Computed values

Experimentally, GeInTe3 (R-3) has a thermal conductivity of 0.75 W/(m K) (polycrystal, 95% dense, 295 K, laser flash). With Boltzmann equation in r2SCAN+rVV10, we obtain for GeInTe3 in R-3 (temperature: 300) a direction-averaged lattice contribution to the thermal conductivity at 300 K from Boltzmann transport theory at the r2SCAN level of 1.72 W m-1 K-1, a worst-direction phonon thermal conductivity k_ph at 300 K (Boltzmann transport, r2SCAN) of 0.70 W m-1 K-1, a lattice thermal conductivity anisotropy ratio κ_max/κ_min at 300 K (BTE, r2SCAN) of 3.19, a r2SCAN+vdW average phonon linewidth-to-frequency ratio at 300 K of 2.6 % and a relative coherence contribution to the lattice thermal conductivity at 300 K (dispersion-corrected r2SCAN) of 5.98 %.
Experiment gives IrZr (Pm-3m) a volume of 18.26 Å³/atom (diffraction). With r²SCAN, we obtain for IrZr in Cmcm a cell volume per atom of 18.3 Å3/atom.